Compound & Symmetry & expt. & Functional & Average volume per atom [Å³/atom] \\
\hline
orthorhombic Cs2Cd3Te4 & No. 72 & volume = 37.08 Å³/atom (diffraction) & PBE+D3 & 37.8 \\
Tl4Ta2S11 & P-1 & volume = 25.74 Å³/atom (diffraction) & revTPSS & 26.5 \\
monoclinic CaV2O6 & No. 12 & - & GGA-PBEsol & 14.8 \\
cubic CdSc2S4 & No. 227 & - & r2SCAN0 & 22.2 \\
cubic SiP2O7 & No. 205 & SiP2O7 (P21/c): volume = 10.88 Å³/atom (diffraction) & optB88-vdW & 11.4 \\
tetragonal Cs5P5Se12 & No. 81 & volume = 33.46 Å³/atom (292 K, diffraction) & vdW-DF-cx & 32.3 \\
monoclinic KZn4(BO3)3 & No. 13 & volume = 12.70 Å³/atom (diffraction) & HSE06 & 13.0 \\
CsCl-type RuAl & - & volume = 13.39 Å³/atom (diffraction) & HSE06 & 13.1 \\